LAK predicts that tetragonal CuCaTeF [P4/nmm, tetragonal] has a theoretical band gap of 2.2 eV.

BEEF-vdW predicts that CuNiGe3O8 [Cm] has a theoretical band gap of 0.4 eV.

HSE06 predicts that tetragonal Al4PNSb2 [P-4m2, tetragonal] (remark: doubtful) has a theoretical band gap of 0.2 eV.

MS0 predicts that MnRhPtAl [F-43m] (on the lattice of MnCoPtAl) has a theoretical band gap of 0.0 eV.

HSE06 gives AuZn [Pmma] (on the lattice of AuAg) a theoretical band gap of 0.0 eV. Experiment gives unstrained AuZn (CsCl type, Pm-3m) a band gap of 0 eV (a metal, no gap).

LDA predicts that monoclinic Cs2SrMg2S4 (cesium strontium magnesium sulfide) [C2/m, monoclinic] has a theoretical band gap of 2.7 eV.

HSE06 predicts that cubic Laves phase Cr2Ta (+2% uniaxial strain along [111], other dimensions held) has a theoretical band gap of 0.0 eV.

evGW0@r2SCAN gives trigonal CsScCdBr6 (cesium scandium cadmium bromide) [P312, trigonal] (on the lattice of CsScCdCl6) a theoretical band gap of 6.3 eV.

r2SCAN predicts that monoclinic LiClF2 [C2/m, monoclinic] has a theoretical band gap of 2.3 eV.

HSE06 predicts that R-phase FeBiO3 (-3% biaxial strain in the (0001) plane) has a theoretical band gap of 3.6 eV.

PBEsol predicts that AgGaSSe [I212121] has a theoretical band gap of 0.6 eV. As measured, AgGaSSe (alloy, I-42d) has a band gap of 2.33 eV (nanostructure, UV-vis absorption edge extrapolation).

r2SCAN gives trigonal Ge6SiC [P3m1, trigonal] a theoretical band gap of 0.0 eV.

HSE06@PBE gives CuAu-ordered Ga0.5Al0.5N a theoretical band gap of 4.2 eV.

SOGGA gives tetragonal ordered Sn0.5Ge0.25Si0.25 [P-4m2, tetragonal] (at 8 GPa) (remark: doubtful: the gap is so narrow that the bands may be crossed or inverted) a theoretical band gap of 0.1 eV.

LMBJ gives InGaAlVAs4 [Pm] a theoretical band gap of 1.0 eV.

r2SCAN predicts that monoclinic InAl2GaAsBi3 [Pm, monoclinic] (on the lattice of InAl2GaAsSb3) has a theoretical band gap of 0.0 eV.

MS-PBEl gives orthorhombic Co2N (cobalt nitride) [Pnnm, orthorhombic] (+5.4% shear strain between [001] and [100]) a theoretical band gap of 0.0 eV.

PBEsol+D3(BJ)+SOC gives trigonal RbLiSnCl6 (rubidium lithium tin chloride) [P312, trigonal] (-0.8% biaxial strain in the (0001) plane) a theoretical band gap of 3.0 eV.

HSE06 gives YIn5O9 [Cm] a theoretical band gap of 2.7 eV.

HSE06 gives Mg3ZnSe4 [R-3m] a theoretical band gap of 1.7 eV.

HSE06 gives orthorhombic intermetallic TaVGa [Imma, orthorhombic] (-1% biaxial strain in the (100) plane) a theoretical band gap of 0.0 eV.

RS-DDH predicts that zinc blende AlAs [F-43m, cubic] (+3% uniaxial strain along [110], other dimensions held) has a theoretical band gap of 2.0 eV. When unstrained AlAs (zinc blende, F-43m) is measured, the band gap is 2.1 eV (photoresponse of surface barrier contact).

HSE06 predicts that orthorhombic intermetallic MnCoPtNi [Pmmm, orthorhombic] has a theoretical band gap of 0.0 eV.

HSEsol+SOC gives tetragonal intermetallic YZrIr2Al [I-4m2, tetragonal] (+1.2% uniaxial strain along [001]) a theoretical band gap of 0.0 eV.

DD-r2SCANH gives LiO [C2/m] a theoretical band gap of 7.1 eV. Experimentally, LiO (P63/mmc) has an optical gap of 3.0 eV (powder, 295 K, UV/Vis diffuse reflectance).

HSE06 gives BaSrCl4 [P4/mmm] (1 + 1 superlattice) a theoretical band gap of 6.4 eV.

HSE06 predicts that monoclinic K2S2O5 [P21/m, monoclinic] (-1.5% biaxial strain in the (001) plane) has a theoretical band gap of 4.9 eV.

LDA gives tetragonal Ga2MgSiN4 [I-42m, tetragonal] (-3% biaxial strain in the (001) plane) a theoretical band gap of 3.2 eV.

HSE06 predicts that trigonal Ta2WSnSe8 (tantalum tungsten tin selenide) [P3m1, trigonal] has a theoretical band gap of 0.0 eV.

r2SCAN predicts that trigonal PtRbO6Cl [P312, trigonal] (+0.5% uniaxial strain along [0001]) has a theoretical band gap of 2.2 eV.

HSE06 predicts that NbMoN [P4/nmm] (-1% biaxial strain in the (001) plane) has a theoretical band gap of 0.0 eV.

HSE06 predicts that CaPd2Sb [R-3m] (on the lattice of SrPd2Sb) has a theoretical band gap of 0.0 eV.